crystal & symmetry & case & functional & cell volume per atom [Å3/atom] & experiment \\
\hline
Al2NbO6Sr & R32, #155 & - & MACE-MPA-0 (machine-learned potential) & 10.5 & - \\
O3-NaO2Sc & - & - & CHGNet 0.3.0 (machine-learned potential) & 11.9 & volume = 11.77 Å³/atom (diffraction) \\
BGa2InN4 & Pm, #6 & - & GFN1-xTB (tight binding) & 11.8 & - \\
TaNb3As2P2 & Cm & -2% biaxial strain in the (001) plane & PBEsol & 16.0 & - \\
BNi6Tl4 & P63/mmc, #194 & - & PBE & 15.7 & - \\
LiNbO3-type zinc metatitanate & R3c, #161 & +0.5% uniaxial strain along [1-100] & PET-OMAD-S (machine-learned potential) & 10.2 & - \\
SnHgZnO3 & Cm & at 8 GPa & RPBE & 13.5 & - \\
CdPtSi & F-43m, #216 & - & r2SCAN & 18.9 & - \\
InNbO4 (indium niobate) & P-4m2, #115 & - & optB88-vdW & 11.6 & InNbO4 (P2/c): volume = 11.96 Å³/atom (diffraction) \\
spinel silicon nitride & - & - & PBEsol & 8.3 & Si3N4 (P63/m): volume = 10.40 Å³/atom (295 K, diffraction) \\
Ga4TeSe2S & P3m1 & P3m1 order with 12% unlike pairs & PBE+D3(BJ) & 25.1 & - \\
AgErOS & I-4m2, #119 & - & PBE & 18.0 & - \\